First-principles data

rhombohedral Ge6SnSe8 (space group #148); HSE06; theoretical Eg 0.87 eV
hexagonal intermetallic Cd4Pd2GaAl (space group #187); PBEsol; average volume per atom 18.1 Å3/atom
CsCl-type SrTe (space group #221), under 2 GPa; r2SCAN; theoretical Eg 0.82 eV; vs experimental value: SrTe (Fm-3m) at ambient pressure: smallest direct gap = 3.6 eV (optical spectroscopy)
monoclinic intermetallic V5Pt (space group #12); PBEsol; average volume per atom 13.2 Å3/atom
trigonal intermetallic U4ReOsAl6 (space group #164), uniaxial strain ∥ [0001]: +4.5%; PET-OMat-S (machine-learned potential); strain energy Es 17.72 meV atom⁻¹; uniaxial stress (+ tensile, − compressive) 5.866 GPa
Sr2AuSbO6 (space group C2/m); MACE-MPA-0 (machine-learned potential); modulus of rigidity (Hill average) 36.04 GPa; modulus of elasticity (Hill average) 95.57 GPa; ν_VRH 0.326; longitudinal sound velocity vl (polycrystalline) 4.598 km/s; shear sound speed (polycrystalline) 2.337 km/s; Debye temperature (elastic) 317.3 K
rhombohedral intermetallic Mo7Co6 (space group #166), uniaxial strain ∥ [1-100]: +1.5%; EAM (force field); strain energy Es 2.348 meV atom⁻¹; uniaxial stress (+ tensile, − compressive) 3.574 GPa
triclinic C16H12N8Se2 (space group #2), under 1.5 GPa; SOGGA; theoretical Eg 1.86 eV
rhombohedral potassium chloride (KCl3) (space group #166); HSE06; theoretical direct band gap 4.239 eV
CoNi2In3 (space group P4/mmm); WC (remark: doubtful: it includes the strain energy of another functional's geometry); formation energy from the elements 0.01 eV atom⁻¹
triclinic C4H6N4O3S2 (space group #2), under 2 GPa; rVV10 (remark: doubtful: the cell isn't fully relaxed); average volume per atom 9.6 Å3/atom; vs experimental value: C4H6N4O3S2 (P-1) at ambient pressure: volume = 10.81 Å³/atom (100 K, diffraction)
HfTaSnSe6 (space group Cm), at 4.5 GPa; r2SCAN+D3(BJ); average volume per atom 22.4 Å3/atom
delafossite AlAgO2 (space group #166), uniaxial strain ∥ [11-20]: +0.75%; r2SCAN; average volume per atom 11.1 Å3/atom; vs experimental value: unstrained AlAgO2 (P63/mmc): volume = 11.09 Å³/atom (diffraction)
LaIn2BiTe4 (space group P2/m); PBEsol (remark: doubtful: differences from other cells or methods may come from unequal k-meshes, smearings or other settings); K0 32 GPa
rhombohedral iron cobalt germanide (Fe4CoGe2) (space group #166); MACE-MPA-0 (machine-learned potential); minimum optical phonon frequency ω_min at the Γ point (imaginary modes negative) 101.6 1/cm
monoclinic Cu2LuLaCa2Se6 (space group #6); HSE06; formation energy from the elements -1.70 eV atom⁻¹
NpS2 (space group P4/nmm); LDA; DOS near EF (about ±0.2 eV) 1.960 states/eV per atom; spin polarization near the Fermi level 83.75 %; highest spin moment of any atom 3.186 μB
rutile MgF2; PBEsol+D3 (remark: without LO-TO splitting); highest optical phonon frequency at Γ 519 1/cm; vs experimental value: highest zone-centre phonon = 515 cm⁻¹ (polarized Raman scattering at room temperature)
hexagonal strontium copper antimonide (SrCuSb) (space group #194); HISS+SOC; theoretical direct band gap 1.107 eV
monoclinic Ge3Si (space group #11), (001)-plane biaxial strain: +2%, cell clamped out of plane; LDA; strain energy Es 10.16 meV atom⁻¹; average in-plane stress (σxx + σyy)/2 (tensile > 0) 3.659 GPa
cubic aluminum nitride (AlN) (space group #216), +4.5% shear deformation between [110] and [001]; MEAM (force field); strain energy Es 6.453 meV atom⁻¹; shear stress σs 4.427 GPa
monoclinic C8H5NiS5 (space group #4); r2SCAN+D3(BJ); unit-cell parameter a 5.836 Å; b-axis length 7.841 Å; c-axis length 11.56 Å; mass per unit volume 2.022 g/cm^3; mean NN distance 1.358 Å; cell angle beta (conventional cell) 96.61 °; vs experimental value: a = 5.918, b = 7.933, c = 11.732 Å (293 K, X-ray diffraction, on the paper's own axes)
monoclinic C2H12F6N6Ti (space group #12), under 2 GPa; r2SCAN+D3(BJ); minimum optical phonon frequency ω_min at the Γ point (imaginary modes negative) 55.14 1/cm
WTeO6, sheet; LDA+U; DOS near EF (about ±0.2 eV) 0.584 states/eV per atom